First-principles data

1. Na2ICl (P4/mmm): PBEsol density 3.071 g/cm³, mean nearest-neighbour (NN) spacing 3.030 angstrom, avg. distance from Cl to its 6 NNs 3.042 angstrom, avg. distance from I to its 6 NNs 3.042 angstrom
2. B2AsSb (R3m), +3% biaxial strain in the (11-20) plane: PBEsol lowest zone-center optical phonon frequency (negative if imaginary) 111.1 cm⁻¹, directionally averaged lattice thermal conductivity κL at 300 K 227.6 W/(m·K), phonon thermal conductivity perpendicular to the c-axis at 300 K 268.5 W/(m·K), lattice thermal conductivity κL along c at 300 K 145.8 W/(m·K), average lattice thermal conductivity of the isotopically pure crystal at 300 K 285.7 W/(m·K)
3. C15 HfZn2 (Fd-3m): PBEsol density 10.86 g/cm³, mean nearest-neighbour (NN) spacing 2.704 angstrom, cell parameter a 7.232 angstrom, average nearest-neighbor distance at the 16-coordinate Hf site 3.032 angstrom; vs experiment: a = 7.32 Å (diffraction)
4. elpasolite Cs₂NaInF₆: PET-OMAD-S (machine-learned potential) polycrystalline longitudinal sound velocity 3.614 km/s, polycrystalline transverse sound velocity 2.031 km/s, Debye temperature from elastic wave velocities 259.1 K
5. HgAlGaS₄ (No. 82): PET-OMAD-S (machine-learned potential) C44 31.68 GPa, Γ-point frequency of the computational cell's topmost phonon branch 438.5 cm⁻¹, HgGa₂S₄–HgAl₂S₄ mixing energy (I4̄ endmembers as reference) -0.858 meV/atom, Poisson's ratio νH in the Hill approximation 0.255, polycrystalline longitudinal sound velocity 3.943 km/s, polycrystalline transverse sound velocity 2.262 km/s
6. wurtzite ZnO: PBEsol harmonic mean of the directional hole effective masses 0.409 m_0, shear modulus (VRH average) 39.45 GPa, Hill-averaged Young's modulus 108.7 GPa, C11 203.1 GPa, C12 126.7 GPa; vs experiment: hole mass 0.59 m_e (wurtzite, single value), shear modulus 44.2 GPa (zincite, polycrystal, 298 K, 99% dense, ultrasonic interferometry), Young's modulus 127 GPa (ceramic, 298 K, extrapolated to zero porosity), C11 207 GPa (wurtzite, 298 K), C12 117.7 GPa (300 K)
7. MoCoAgCu (F-43m): PBEsol intraband plasma frequency ωp (isotropic average) 3.216 eV, bulk resistivity × MFP, directional mean 10.95 10⁻¹⁶ Ω m², Poisson's ratio νH in the Hill approximation 0.416
8. δ-AuSn, at 4 GPa: PBEsol mean density of states in a window of roughly ±0.2 eV centred on EF 0.317 states/eV per atom, average Fermi velocity 11.58 10⁵ m/s, intraband plasma frequency ωp (isotropic average) 7.478 eV, free-carrier plasma energy in the ab plane 7.715 eV, unscreened plasma frequency along c 6.978 eV, bulk resistivity × MFP, directional mean 10.66 10⁻¹⁶ Ω m²
9. B2 TiRu (No. 221): PBEsol Poisson's ratio νH in the Hill approximation 0.290, polycrystalline longitudinal sound velocity 6.651 km/s, polycrystalline transverse sound velocity 3.620 km/s, Debye temperature from elastic wave velocities 497.5 K
10. LaCuSb₂ (No. 129): PBEsol average volume per atom 24.0 Å3/atom
11. Ni₂Ga₃ (No. 164), +1% biaxial strain in the (0001) plane: PBEsol cell parameter a 4.044 angstrom, lattice constant c 4.837 angstrom, density 7.918 g/cm³, mean nearest-neighbour (NN) spacing 2.419 angstrom, shortest bond length from Ga to its first coordination sphere 2.416 angstrom, longest Ga–neighbour distance in the first coordination sphere 2.913 angstrom; vs experiment: unstrained Ni2Ga3 (D5_13 type, P-3m1): a = 4.06, c = 4.9 Å
12. β-MgPd₃ (No. 221): PET-OMAD-S (machine-learned potential) K0 148 GPa
13. HgCdS2 (P3m1): PBEsol lowest zone-center optical phonon frequency (negative if imaginary) 30.77 cm⁻¹, directionally averaged lattice thermal conductivity κL at 300 K 2.022 W/(m·K), phonon thermal conductivity perpendicular to the c-axis at 300 K 2.229 W/(m·K), lattice thermal conductivity κL along c at 300 K 1.608 W/(m·K), average lattice thermal conductivity of the isotopically pure crystal at 300 K 2.047 W/(m·K)
14. Al3In (Pm-3m): PBEsol computed band gap 0.00 eV
15. BaS₃ (No. 113), -3% biaxial strain in the (110) plane, other dimensions held: HSE06@PBE computed band gap 2.30 eV; vs experiment: BaS3 (P-421m): band gap 2.51 eV (nanostructure, diffuse reflectance)
16. Sc₃AgN (No. 221): LDA formation energy -1.09 eV atom⁻¹
17. HfIr₃ (No. 221), +2.4% biaxial strain in the (001) plane: PET-OMAD-S (machine-learned potential) (remark: without LO-TO splitting) ω_max(Γ) 168 cm⁻¹
18. InAlO3 (R3m), -2.4% biaxial strain in the (0001) plane: PBEsol shear modulus (VRH average) 92.07 GPa, Hill-averaged Young's modulus 242.7 GPa, C11 348.9 GPa, C12 199.9 GPa, C13 138.3 GPa
19. Na₃Li (No. 225): PBE K0 10 GPa
20. HfNbC (No. 160): AM05 (remark: doubtful: it includes the strain energy of another functional's geometry) formation energy -0.59 eV atom⁻¹
21. Ta₂Nb₃ (No. 166): PBEsol C33 263.1 GPa, C44 59.68 GPa, intraband plasma frequency ωp (isotropic average) 7.346 eV, free-carrier plasma energy in the ab plane 7.457 eV, unscreened plasma frequency along c 7.117 eV, bulk resistivity × MFP, directional mean 5.376 10⁻¹⁶ Ω m²
22. LiIr (No. 187): vdW-DF-cx mean density of states in a window of roughly ±0.2 eV centred on EF 0.649 states/eV per atom
23. hcp K (No. 194): PBEsol polycrystalline longitudinal sound velocity 2.451 km/s, polycrystalline transverse sound velocity 1.210 km/s, Debye temperature from elastic wave velocities 97.68 K; vs experiment: K (Im-3m): longitudinal speed of sound 2.6 km/s, transverse speed of sound 1230 m/s, or 1.23 km/s (at 12 MHz); K (phase not stated): Debye temperature 100 K (100 to 300 K, calorimetric, chosen to fit specific heat at 100-300 K)
24. CrB-type NiB, -1.6% biaxial strain in the (100) plane: PBEsol cell parameter a 2.950 angstrom, lattice constant b 7.185 angstrom, lattice constant c 2.920 angstrom, density 7.459 g/cm³, mean nearest-neighbour (NN) spacing 1.904 angstrom, shortest bond length from B to its first coordination sphere 1.763 angstrom; vs experiment: NiB (Cmcm): a = 2.925, b = 7.396, c = 2.966 Å (diffraction, on the paper's own axes); unstrained NiB (CrB type, Cmcm): density 7.13 g/cm³
25. zinc-blende BeS: PBEsol on HSE06 bands with spin–orbit coupling spherically averaged electron mobility μn (300 K) 564.3 cm² V⁻¹ s⁻¹, one-third of the trace of the hole mobility tensor at 300 K 152.6 cm² V⁻¹ s⁻¹
26. Mo2IrCu (Pmm2): PBEsol average volume per atom 14.0 Å3/atom
27. MgZnSe₂ (No. 156): WC harmonic mean of the directional hole effective masses 0.339 m_0
28. half-Heusler LiAlSi, -1% biaxial strain in the (110) plane: PBEsol+D3(BJ) average volume per atom 16.3 Å3/atom; vs experiment: unstrained LiAlSi (F-43m): volume 17.38 Å³/atom (diffraction)
29. zinc-blende ZnTe, -1.5% biaxial strain in the (001) plane: PBE average volume per atom 29.1 Å3/atom; vs experiment: unstrained ZnTe (F-43m): volume 28.22 Å³/atom (diffraction)
30. fluorite-type AuGa₂, at 5 GPa: PBEsol average volume per atom 17.9 Å3/atom; vs experiment: AuGa2 (Fm-3m) at ambient pressure: volume 18.57 Å³/atom (diffraction)
31. BaGaSiH (No. 156): PBEsol cell parameter a 4.249 angstrom, lattice constant c 5.088 angstrom, density 4.929 g/cm³, mean nearest-neighbour (NN) spacing 2.124 angstrom; vs experiment: a = 4.301, c = 5.27 Å (diffraction)
32. antifluorite K₂Se (No. 225): GW (G₀W₀@PBE) computed Eg^dir 3.813 eV